Compound & Space group & System & Functional & Remark & Average volume per atom [Å³/atom] & experiment \\
\hline
InBiSe$_2$ & R-3m & - & PET-OMat-S (machine-learned potential) & - & 29.5 & - \\
delta-niobium nitride & - & at a pressure of 4.5 GPa & DFT (PBE) & - & 10.9 & NbN (Fm-3m) at ambient pressure: volume = 10.57 Å³/atom (diffraction) \\
Hf$_8$O$_{13}$ & R-3 & - & MACE-MPA-0 (machine-learned potential) & - & 14.3 & - \\
cubic diamond (carbon) & - & under biaxial strain of -2% in the (001) plane & MACE-MPA-0 (machine-learned potential) & - & 5.6 & unstrained C (Fd-3m): volume = 5.67 Å³/atom (diffraction) \\
Cu$_4$MgPb & P-6m2 & at a pressure of 10 GPa & EAM (force field) & - & 15.4 & - \\
HfSnGe$_2$O$_8$ & Cmmm & - & SCAN & - & 10.8 & - \\
Ti$_7$IrSi$_8$ & Pm & - & DFT (PBEsol) & - & 14.3 & - \\
HfZr3Se8 & P-4m2 & - & DFT (PBE) & - & 24.2 & - \\
LiCa$_2$LuTi$_4$O$_{12}$ & I4/mmm & at a pressure of 4 GPa & DFT-LDA & - & 10.7 & - \\
CaCoSi2O6 & C2/c & -1% uniaxial strain along [010] & rigid-ion Morse (force field) & - & 11.2 & unstrained CaCoSi2O6 (C2/c): volume = 11.09 Å³/atom (diffraction) \\
K$_2$NaScF$_6$ & P4/mmm & - & DFT (PBE) & - & 16.1 & K2NaScF6 (Fm-3m): volume = 15.20 Å³/atom (diffraction) \\
ordered W$_{0.5}$Mo$_{0.5}$Se$_2$ & Pmmn & -4.5% uniaxial deformation along [001] & r2SCAN+D3(BJ)-ATM & - & 20.2 & - \\
NaBiSeTe & P3m1 & - & AM05 & - & 36.5 & - \\
SrPtGe$_3$ & I4mm & - & PET-OMat-S (machine-learned potential) & - & 21.1 & - \\
TaNbAsP & Imm2 & -3% uniaxial strain along [100] & DFT (PBEsol) & - & 16.1 & - \\
MnZnS$_2$ & Cm & under biaxial strain of -0.5% in the (001) plane & PET-OMat-S (machine-learned potential) & - & 21.0 & - \\
Al4HfTiO10 & Amm2 & -2.4% biaxial strain in the (001) plane & r2SCAN meta-GGA & - & 10.2 & - \\
Sc$_2$AlGa$_3$N$_6$ & Pm & - & DFT (PBEsol) & - & 9.9 & - \\
Co$_2$NBr & P3m1 & - & DFT (PBE) & doubtful & 14.7 & - \\
PbSrTi$_2$O$_6$ & P4/mmm & - & DFT (PBE) & - & 12.4 & - \\
BiSb3Se2Te4 & Imm2 & at 1.5 GPa & DFT (PBEsol) & - & 28.5 & - \\
RbKNb$_2$O$_6$ & P4/mmm & +0.8% uniaxial deformation along [001] & SevenNet-l3i5 (machine-learned potential) & - & 13.6 & - \\
ScNbC$_2$ & R-3m & - & SevenNet-0 (machine-learned potential) & - & 12.2 & - \\
ordered W$_{0.5}$Mo$_{0.5}$O$_3$ & P4/mmm & at a pressure of 10 GPa & DFT (PBEsol) & - & 13.2 & - \\
PdNiGe2 & Pmn21 & - & r2SCAN meta-GGA & - & 14.8 & - \\
InSrH3 & Pm-3m & - & PET-OMat-S (machine-learned potential) & - & 15.4 & - \\
RuNbP$_2$ & P3m1 & at a pressure of 6 GPa & PET-OMat-S (machine-learned potential) & doubtful: it relaxed to a cell whose proportions differ from the given one's by over 8% & 16.3 & - \\
Sc$_5$Sn$_3$ & P6$_3$/mcm & - & DFT (PBEsol) & - & 22.6 & volume = 22.85 Å³/atom (diffraction) \\
Si$_2$GeO$_6$ & C222 & under biaxial strain of -3% in the (100) plane & DFT (PBEsol) & - & 14.4 & - \\
TaNi$_3$Cu$_3$Ga & Pmmm & - & MACE-MPA-0 (machine-learned potential) & - & 12.5 & - \\
α-cristobalite silica & - & - & DFT (PBEsol) & - & 14.9 & volume = 14.11 Å³/atom (10 K, diffraction) \\
La$_3$Ti$_2$FeO$_9$ & P4/mmm & - & MACE-MPA-0 (machine-learned potential) & - & 12.4 & - \\